Calculated properties

1. BiRhSb (P2_1/c): r²SCAN volume per atom 23.5 Å^3/atom
2. Ni3Y2 (Cmce): r²SCAN volume per atom 17.3 Å^3/atom
3. NH4BPO4F (P2_13): r²SCAN volume per atom 9.2 Å^3/atom [expt.: volume 9.11 Å³/atom (293 K, diffraction)]
4. PtRbCsSe2 (Imm2): r2SCAN+rVV10 volume per atom 30.3 Å^3/atom